Formula	Theory	Calculated VBM–CBM gap [eV]	expt.
fcc Ni	WC+SOC	0.0	band gap = 0 eV (a metal, no gap)